Calculated properties

## Ge1 Ni1 Pt1 Si1 in Pm, -2% (100) biaxial strain
DFT-PBEsol results
volume: 14 A^3/atom

## ordered MnSe0.25Te0.75 in Pmm2
DFT (LDA) results
computed Eg (direct): 0.406 eV

## Ba1 Cl1 F1 in P4/nmm, with the lattice vectors of SrFCl
DFT-PBEsol results
lowest optical-branch frequency at the BZ center (negative for an imaginary mode): 84.98 cm^-1

## As1 B1 in P63/mmc, +1.5% (0001) biaxial strain
GFN1-xTB (tight binding) results
remark: without LO-TO splitting
highest Γ-point phonon frequency: 780 cm^-1
experimental value: unstrained As1 B1 (zinc blende, F-43m): highest zone-centre phonon 698 cm⁻¹ (single crystal, 294 K, Raman spectroscopy)

## C1 Mg2 Na2 O1 in R3m
DFT-PBE results
computed band-gap energy: 0.0 eV

## Ba1 O6 Pb2 Sn1 in P4/mmm, with the lattice vectors of BaSnZr2O6
DFT-PBEsol results
mean nearest-neighbour distance: 2.246 Å
average of the 6 shortest interatomic distances from the Pb site: 2.081 Å

## HgCoO2 in R3m
TPSS results
remark: not the ground state
net magnetization: 0.3 μB/atom

## Si2 Ti1 in Fm-3m
MACE-MPA-0 (machine-learned potential) results
volume: 17 A^3/atom
experimental value: Si2 Ti1 (Fddd): volume 14.14 Å³/atom (diffraction)

## Se2 Zr1 in P-3m1
rev-vdW-DF2 results
volume: 25 A^3/atom

## Fe1 In1 N1 P1 in Pmm2, +3% (001) biaxial strain
rev-vdW-DF2 results
N(E) within ~0.2 eV of EF: 0.628 states/eV per atom
mean Fermi velocity ⟨vF⟩: 3.350 10⁵ m/s

## Ag1 F6 Mn1 Rb2 in Fm-3m
DFT-r2SCAN results
largest atomic spin magnetic moment: 4.030 Bohr magnetons

## SiO2 in C2, -1% biaxial strain in the (001) plane
non-SCC DFTB (tight binding) results
volume: 16 A^3/atom
experimental value: unstrained SiO2 (P3221): volume 12.58 Å³/atom (298 K, diffraction)

## Cl5 Cs3 Zn1 in I4/mcm, uniaxial [110] strain of +1.5%
DFT-PBEsol results
mean ε_trans: -0.343 %

## As1 P1 Sr1 Zn2 in P4mm
RPBE results
computed band-gap energy: 0.4 eV

## ZnPbPSb in Pmm2, on the lattice of ZnSnPSb
DFT-PBE results
N(E) within ~0.2 eV of EF: 0.147 states/eV per atom
mean Fermi velocity ⟨vF⟩: 4.533 10⁵ m/s

## Co1 Ti1 in P-6m2
DFT-PBE results
N(E) within ~0.2 eV of EF: 1.342 states/eV per atom
mean Fermi velocity ⟨vF⟩: 2.255 10⁵ m/s

## Sn4Ge7Si in P3m1
DFT-PBEsol results
E_form: 0.1 eV atom⁻¹

## C3 Si1 Ta1 Ti1 in C222
PW91 results
remark: doubtful
N(E) within ~0.4 eV of EF: 0.465 states/eV per atom

## In3AlGa2S3Se3 in Cm
DFT (LDA) results
electron effective mass: 0.13 m_0

## Mg1 Zr1 in P-6m2
PBE+SOC results
remark: doubtful
mean Fermi velocity ⟨vF⟩: 3.602 10⁵ m/s

## Ga1 In1 O3 in R-3, -1.2% (0001) biaxial strain
HSE06@PBE results
computed Eg (direct): 3.546 eV
experimental value: unstrained Ga1 In1 O3 (β-Ga2O3 type, C2/m): band gap 3.3 eV (approximate)

## high-temperature clinoenstatite (MgSiO3) in C2/c, +1% uniaxial strain along [100]
DFT-PBE results
static εr: 7
experimental value: unstrained MgSiO3 (enstatite, Pbca): static permittivity 8.23

## ordered In0.5Ga0.5N in P3m1, ordered, space group P3m1, 50% unlike pairs
GFN1-xTB (tight binding) results
energy difference ΔE with respect to the P3m1 arrangement having 25% dissimilar-atom pairs: -5.224 meV per atom

## Bi1 Se1 Te1 Y1 in R3m
DFT-PBE results
N(E) within ~0.2 eV of EF: 0.502 states/eV per atom
mean Fermi velocity ⟨vF⟩: 4.208 10⁵ m/s

## AuAlCl4 in C2/m
GW (G0W0@PBE) results
computed band-gap energy: 3.2 eV

## V2AlC MAX phase in P63/mmc, +2.4% uniaxial strain along [11-20]
SevenNet-l3i5 (machine-learned potential) results
ΔE vs. the undeformed cell: 3.391 meV per atom
uniaxial stress (tension positive): 3.716 GPa

## NbN in Fm-3m
DFT-r2SCAN results
B0: 325 GPa
experimental value: bulk modulus 319 GPa (on a polycrystal)

## Nb1 Se8 Sn3 in Cmmm, external pressure of 1 GPa
rVV10 results
remark: doubtful: the cells may differ in a second way, such as a distortion that only some of them made, so their differences needn't come from the stated change
N(E) within ~0.4 eV of EF: 0.522 states/eV per atom

## SiGe2P4 in P21/m
MACE-MPA-0 (machine-learned potential) results
remark: without LO-TO splitting
highest Γ-point phonon frequency: 452 cm^-1

## Mg3SSe2 in Imm2
DFT-PBEsol results
electron effective mass: 0.21 m_0

## Co3 Fe1 Mn1 Pd3 in P2/m, +1.5% (010) biaxial strain
DFT-PBEsol results
computed band-gap energy: 0.0 eV

## CdZnSe2 in R3m
DFT-PBEsol results
lowest optical-branch frequency at the BZ center (negative for an imaginary mode): 41.12 cm^-1